1. CMgO₃ (R-3c, rhombohedral), at the lattice parameters of MgSiO₃: HSE06 theoretical band gap 7.08 eV
2. wurtzite CdS: SevenNet-l3i5+D3(BJ) (machine-learned potential) bulk modulus 58 GPa [experiment: bulk modulus = 62.7 GPa (wurtzite)]
3. AlCCrTi (P-3m1, trigonal), ordered P3m1 structure with 17% unlike-atom pairs: PBE density of states within about 0.4 eV of the Fermi level 0.692 states/eV per atom
4. O₉Sr₃Ti₂Zr (Cmmm, orthorhombic), -2.25% (001) biaxial strain, out-of-plane dimension fixed: r2SCAN energy relative to the unstrained cell 19.92 meV/atom, mean in-plane stress, positive in tension -11.37 GPa
5. Co₂Si (P6₃/mmc, hexagonal), at a pressure of 6 GPa: r²SCAN+rVV10 density of states within about 0.2 eV of the Fermi level 0.724 states/eV per atom
6. Br₆K₂Se (Fm-3m, cubic), uniaxial [110] strain of +2%, laterally clamped: MACE-MPA-0+D3(BJ) (machine-learned potential) energy relative to the unstrained cell 1.109 meV/atom, uniaxial stress, positive in tension 0.525 GPa
7. Ba₂NbO₆Y (Fm-3m, cubic): r2SCAN volume 15.1 Å³ per atom [experiment: volume = 14.99 Å³/atom (diffraction)]
8. Ca₂O₄Ru (Cmce, orthorhombic), (001) biaxial strain, ε = +1%: PBEsol net magnetic moment 0.16 μB per atom
9. Ag6InSn (P4/mmm), +1.5% biaxial strain in the (001) plane: LDA volume 17.4 Å³ per atom
10. ordered W₀.₂₅Mo₀.₇₅O₃ (Pm, monoclinic): r²SCAN+rVV10 volume 12.3 Å³ per atom
11. AgMo (R-3m, rhombohedral): PBEsol lowest optical phonon at the zone centre (negative if imaginary) 95.79 cm⁻¹
12. O₃SrTi (P4/mbm, tetragonal): MACE-MPA-0 (machine-learned potential) formation energy -3.30 eV per atom [experiment: O3SrTi (Pm-3m): formation enthalpy = -400.9 kcal/mol (298 K)]
13. CdInO₄Y (R3m, rhombohedral): SevenNet-0 (machine-learned potential) formation energy -2.03 eV per atom
14. ordered MoS₀.₅Se₁.₅, two-dimensional (2D) nanosheet, +1.5% uniaxial strain along the shortest lattice vector: GFN1-xTB (tight binding) theoretical band gap 1.19 eV
15. GeO₆PbSi (P2, monoclinic), at the lattice parameters of SnGeSiO₆: PBE mean electron effective mass 0.68 electron masses
16. O₅TiW (I4mm, tetragonal): PET-MAD-S 1.6+D3(BJ) (machine-learned potential) lowest optical phonon at the zone centre (negative if imaginary) -180.3 cm⁻¹
17. ordered Mg₀.₅Zn₀.₅O (R3m, rhombohedral), [11-20] axis strained uniaxially by +2.4%: GW (G0W0 from PBE) theoretical band gap 3.13 eV [experiment: Mg0.5Zn0.5O (alloy): band gap = 4.5 eV (film, metastable solid solution)]
18. PdPt3Si4 (Amm2), +1% uniaxial strain along [010]: PBEsol longest distance from Pd to its first shell of neighbours 2.547 Å, mean transverse strain -0.376 %
19. cubic SrHfO3 (Pm-3m): PBEsol volume 13.9 Å³ per atom
20. AlAsInP (R3m, rhombohedral), (0001) biaxial strain, ε = +3%: PBEsol+D3(BJ) volume 24.4 Å³ per atom
21. C₂N₄Nb₃Zr₃ (P4mm, tetragonal), (001) biaxial strain, ε = -1.5%: PBE strain normal to the (001) plane 0.534 %
22. Ge₃Hf₃N₈ (P-6, hexagonal): PBE0 theoretical smallest direct gap 3.410 eV
23. SrAl2Si2 (P-3m1), at 3 GPa: r2SCAN density of states within about 0.2 eV of the Fermi level 0.095 states/eV per atom, melting point 1324 K [experiment: SrAl2Si2 (P-3m1) at ambient pressure: melting point = 1293 K (thermal analysis)]
24. GeHfMg₂O₆ (R3, rhombohedral): AM05 formation energy -2.62 eV per atom
25. Fe4STe3 (Pmm2), +1% biaxial strain in the (100) plane: PBEsol (remark: doubtful) volume 20.4 Å³ per atom
26. TeZn (P6₄22, hexagonal), (0001) biaxial strain, ε = +0.75%: PBEsol (remark: without LO-TO splitting) highest zone-center phonon frequency 202 cm⁻¹ [experiment: unstrained TeZn (zinc blende, F-43m): highest zone-centre phonon = 177 cm⁻¹ (single crystal, 300 K, off-resonance Raman)]
27. InLa₂N₅Sc₂ (C2/m, monoclinic): PET-OMat-S (machine-learned potential) shear modulus (Hill average) 70.26 GPa, Young's modulus (Hill average) 178.7 GPa
28. trigonal Te (P3121), -1.2% uniaxial strain along [1-100]: PBEsol (remark: without LO-TO splitting) highest zone-center phonon frequency 126 cm⁻¹ [experiment: unstrained Te (P3121): highest zone-centre phonon = 141.2 cm⁻¹ (powder, Raman)]
29. w-BN (P6₃mc, hexagonal): PBEsol0 theoretical band gap 7.22 eV [experiment: BN (phase not stated): band gap = 6.4 eV (300 K, indirect)]
30. ordered HgS₀.₄Se₀.₆ (I-4m2, tetragonal): Stillinger-Weber (force field) (remark: without LO-TO splitting) highest zone-center phonon frequency 338 cm⁻¹
31. Al₄O₇Sr (C2/c, monoclinic), uniaxial [100] strain of -3.6%, laterally clamped: PBE theoretical band gap 4.09 eV [experiment: Al4O7Sr (C2/c): optical gap = 5.11 eV (powder, doped with 15% Dy3+, combustion synthesis, UV absorption)]
32. K₅NiP₂ (P6₃/mmc, hexagonal): PBE lattice constant a 5.661 Å, lattice constant c 18.32 Å